First-principles data

We ran HSEsol on the tin arsenide Sn₄As₃ [R3̄m, rhombohedral] (remark: without LO-TO splitting) and found that its top optical phonon is 177 cm⁻¹. In the lab, Sn4As3 (R3m) shows a highest zone-centre phonon of 178 cm⁻¹ (single crystal, polarized Raman).
We ran vdW-DF3-opt2 on strontium bismuth niobate [Cmc2₁, orthorhombic] (remark: without LO-TO splitting) and found that its top optical phonon is 863 cm⁻¹.
When perovskite TiYO₃ is calculated with rev-vdW-DF2 (remark: without LO-TO splitting), the top optical phonon is 532 cm⁻¹. Experimentally, it has a highest zone-centre phonon of 650 cm⁻¹ (single crystal, 80 K, polarized Raman scattering).
When AlB2-type magnesium diboride is calculated with r2SCAN-L (remark: without LO-TO splitting), the top optical phonon is 693 cm⁻¹.
We ran vdW-DF3-opt2 on AlSb [F-43m] (remark: without LO-TO splitting) and found that its top optical phonon is 308 cm⁻¹. Experiment gives it a highest zone-centre phonon of 319 cm⁻¹ (infrared reststrahlen reflectivity).
When stibnite antimony trisulfide [Pnma, orthorhombic] is calculated with r2SCAN+D3 (remark: without LO-TO splitting), the top optical phonon is 346 cm⁻¹.
When rocksalt rubidium fluoride [Fm3̄m, cubic] is calculated with rev-vdW-DF2 (remark: without LO-TO splitting), the top optical phonon is 157 cm⁻¹. In experiments on it, the highest zone-centre phonon is 156 cm⁻¹ (far-infrared reflection).
We ran HSE06 on potassium lutetium tungstate [C2/c, monoclinic] (remark: without LO-TO splitting) and found that its top optical phonon is 967 cm⁻¹.